DFT results

Calculations on tetragonal Al$_{2}$MgSiZn (I4mm) (+3% uniaxial strain along [110], other dimensions held) with DFT-r2SCAN (remark: doubtful) yield an index of refraction at 193 nm of 0.351.
Calculations on rhombohedral PdRuSi$_{4}$ (R$\bar{3}$m) with DFT (LDA) yield a mean atomic volume of 15 A^3/atom.
With rev-vdW-DF2, we obtain for rhombohedral In$_{2}$S$_{2}$Se (R$\bar{3}$m) a ΔE$_{f}$ of -0.6 eV/atom.
With mBEEF, we obtain for monoclinic BeCd$_{2}$SeTe$_{2}$ (Cm) a harmonic mean of the directional hole effective masses of 0.308 m_e.
With revPBE0, we obtain for wurtz-kesterite Cu$_{2}$S$_{4}$SiZn a computed min. direct gap of 3.858 eV. Experimentally, Cu2S4SiZn (wurtz-stannite, Pmn21) has a smallest direct gap of 3.32 eV (300 K).
Calculations on CO2 (P42/mnm) with SCAN+rVV10 (remark: doubtful) yield a harmonic mean of the directional hole effective masses of 2.793 m_e.
Calculations on tetragonal Ge$_{4}$TaZr$_{5}$ (P4/m) with PET-OMAD-S (machine-learned potential) yield a modulus of rigidity (Hill average) of 73.89 GPa, a Young's modulus (Voigt–Reuss–Hill average) of 185.7 GPa, a second-order elastic constant C$_{11}$ of 236.4 GPa, a second-order elastic constant C$_{12}$ of 78.34 GPa, a second-order elastic constant C$_{13}$ of 87.69 GPa and a second-order elastic constant C$_{33}$ of 172.0 GPa.
With DFT-r2SCAN, we obtain for tetragonal C$_{2}$Ge$_{7}$Sn (I$\bar{4}$m2) (-0.75% uniaxial strain along [100]) a unit-cell parameter c of 27.62 Å, a crystallographic density D$_{x}$ of 5.663 g cm⁻³, a mean distance to the closest neighbouring atom of 2.253 Å, a min. Ge–1NN distance of 2.118 Å, a largest Ge–ligand distance in the first coordination shell of 2.393 Å and an average strain perpendicular to the loading direction of 0.216 %.
Calculations on trigonal F$_{6}$LiNaV (P312) with DFT-HSE06 yield a net magnetization of 0.1 Bohr magnetons per atom.
Calculations on hexagonal NiPdSiSr (P6$_{3}$mc) with PET-OMat-S (machine-learned potential) yield a bulk elastic modulus of 69 GPa.
With ωB97X, we obtain for monoclinic AgCu$_{3}$Si$_{2}$Te$_{8}$Zn$_{2}$ (C2) a computed min. direct gap of 5.169 eV and a 50th-percentile optical transition energy of 9.085 eV.
With r2SCAN+D4, we obtain for orthorhombic C$_{2}$N$_{2}$S (Cmce) (on the lattice of C2N2Se) a harmonic mean of the directional hole effective masses of 2.236 m_e.
With PET-OMAD-S (machine-learned potential), we obtain for tetragonal Al$_{2}$Mg$_{6}$Sr (P4/mmm) a second-order elastic constant C$_{44}$ of 29.37 GPa, a Hill-averaged Poisson ratio of 0.285, a longitudinal wave velocity of the polycrystalline aggregate of 5.263 km/s, a polycrystalline shear wave velocity of 2.887 km/s and a Debye temperature from elastic wave velocities of 332.5 K.
Calculations on monoclinic F$_{2}$H$_{2}$OV$_{2}$ (C2/c) with r2SCAN+rVV10 yield a maximum site-projected spin moment of 1.557 μ_B.
With GW (G₀W₀@r2SCAN), we obtain for monoclinic Br$_{4}$Cl$_{2}$CsLiTe (C2) (at 4 GPa) a computed min. direct gap of 4.023 eV.
With DFT-PBEsol, we obtain for monoclinic Al$_{2}$Ga$_{2}$NP$_{3}$ (Cm) (+1% biaxial strain in the (100) plane) a computed min. direct gap of 0.426 eV.
With DFT-PBEsol, we obtain for double perovskite GeLa$_{2}$MgO$_{6}$ (remark: doubtful: the cell is unstable against strain in DFT) a second-order elastic constant C$_{11}$ of 247.2 GPa, a second-order elastic constant C$_{12}$ of 149.0 GPa, a second-order elastic constant C$_{13}$ of 93.05 GPa, a second-order elastic constant C$_{33}$ of 305.1 GPa and a second-order elastic constant C$_{44}$ of 35.34 GPa.
Calculations on AgGaTe2 (I-42d) (+1.5% biaxial strain in the (001) plane) with WC yield a computed bandgap of 0.2 eV. Experimentally, unstrained AgGaTe2 (I-42d) has a band gap of 1.32 eV.
With DFT-PBEsol, we obtain for orthorhombic S$_{2}$SeSn$_{2}$Zn (Cmc2$_{1}$) a ΔE$_{f}$ of -0.4 eV/atom.
Calculations on monoclinic F$_{8}$Na$_{3}$Ta (C2/c) (at 8 GPa) with AM05 yield a computed min. direct gap of 5.158 eV.
Calculations on RbRuF6 (R-3m) with PBEsol+U+SOC yield a computed bandgap of 1.1 eV.
Calculations on hexagonal SnZr$_{3}$ (P6$_{3}$/mmc) with MACE-MPA-0 (machine-learned potential) (remark: doubtful: the cell is unstable against strain in DFT) yield a second-order elastic constant C$_{44}$ of 42.11 GPa and a Hill-averaged Poisson ratio of 0.422.
With TM, we obtain for orthorhombic Cr$_{2}$PtRh (Cmmm) (on the lattice of V2RhPt) a computed bandgap of 0.0 eV.
Calculations on V3NbW2Ag2 (Pmm2) (at 3 GPa) with HSE12 yield a mean atomic volume of 15 A^3/atom.
Calculations on trigonal Pb$_{3}$SnTe$_{6}$Zn$_{2}$ (P3m1) with DFT-HSE06 yield a computed bandgap of 0.0 eV.
Calculations on monoclinic K$_{4}$Se$_{4}$Th (C2/m) with DFT-PBEsol yield a bulk elastic modulus of 19 GPa.
With DFT-PBEsol, we obtain for orthorhombic O$_{4}$PSc (Cmcm) a bulk elastic modulus of 97 GPa.
With DFT-HSE06, we obtain for hexagonal Cu$_{6}$GePt (P$\bar{6}$m2) a DOS within ~0.2 eV of E$_{F}$ of 0.215 states/eV per atom.
Calculations on monoclinic AgAu$_{8}$Si$_{2}$ (C2/m) with DFT-r2SCAN yield a DOS within ~0.4 eV of E$_{F}$ of 0.273 states/eV per atom.
With DFT-PBEsol, we obtain for trigonal GeSi$_{11}$ (P31m) (remark: doubtful: the gap is so narrow that the bands may be inverted) a conduction-band effective mass of 0.27 m_e.
With DFT-r2SCAN, we obtain for tetragonal FeNi$_{2}$Ti (I4/mmm) (remark: doubtful) a mean atomic volume of 12 A^3/atom.
With BEEF-vdW, we obtain for monoclinic BaO$_{8}$V$_{3}$ (C2/m) (remark: doubtful: the average over energy may be far from the value at the Fermi level itself, and can even change the other way) a DOS within ~0.4 eV of E$_{F}$ of 0.282 states/eV per atom.